DFT results

* C12H4F4Cl2Se2 (space group P-1), -1% uniaxial strain along [010]: HSE06+D3 average volume per atom 14 Å³/atom
* GaSc3N4 (space group Imm2): SevenNet-l3i5 (machine-learned potential) average volume per atom 13 Å³/atom
* NbW4Mo5 (space group P4/mmm): DFT (PBEsol) average volume per atom 16 Å³/atom
* tantalum disulfide (space group R-3m), -3% uniaxial strain along [11-20]: DFT-LDA average volume per atom 18 Å³/atom [experiment: unstrained TaS2 (Fmm2): volume = 35.06 Å³/atom (diffraction)]